DFT results

* rhombohedral Ba2BiO6Ta [R-3], Rb(Ba), 1 in 6: DFT-PBEsol (remark: doubtful) M_tot per cell 0.299 Bohr magnetons, largest atomic spin magnetic moment 0.021 Bohr magnetons
* Hf2STe3 [Pm], As substituting for Te (site 2 of 3), 1 in 12: rVV10 mean density of states in a window of roughly ±0.4 eV centred on EF 0.243 states/eV per atom
* Ca3BPO3 [P63/mmc], Ni substituting for B, 1 in 6: DFT-PBEsol (remark: doubtful) energy of substitution 6.85 eV
* tetragonal As2BaIrNi [I-4m2]: DFT-PBEsol mean density of states in a window of roughly ±0.4 eV centred on EF 0.801 states/eV per atom
* AlNbO4 [I41md], (100) surface, 9.7 Å film: DFT (r2SCAN) VBM depth below vacuum 7.60 eV
* tetragonal GeSc5Te4 [I4/m]: optPBE-vdW mean density of states in a window of roughly ±0.2 eV centred on EF 0.654 states/eV per atom
* trigonal At3KRb2 [P-3m1], neutral V(At) (next to 3 K and 3 Rb), 24-atom cell, from the pure elements: AM05 (remark: doubtful: it includes the strain energy of another functional's geometry) formation energy E_f 3.27 eV
* orthorhombic CoCuS4Sn [Imma], Fe(Co), 1 in 4: DFT-PBEsol M_tot per cell 1 Bohr magnetons, largest atomic spin magnetic moment 0.770 Bohr magnetons
* rhombohedral lanthanum gallium oxide, Cd(La), 1 in 8: hybrid DFT (HSE06) calculated widest DOS gap near the Fermi level EF 4.834 eV, calculated energy gap between occupied and unoccupied states 0.000 eV, largest atomic spin magnetic moment 0.079 Bohr magnetons; vs experiment: undoped LaGaO3 (Pnma): band gap 4.4 eV
* rhombohedral CuGaSr2 [R3m]: DFT (r2SCAN) E_form -0.28 eV per atom
* triclinic AsP7Zn4 [P1]: B1WC strong-absorption onset (α = 10 μm⁻¹) 3.001 eV, power reflection coefficient at 589 nm 27.62 %, real part of the complex refractive index at 589 nm 3.215, optical extinction coefficient at a wavelength of 589 nm 0.000, real part of the complex refractive index at 193 nm 2.529, optical extinction coefficient at a wavelength of 193 nm 2.639
* tetragonal AuCo2Se4 [I4_1/amd], neutral V(Co), 28-atom cell, from the pure elements: r2SCAN+rVV10 formation energy E_f 2.44 eV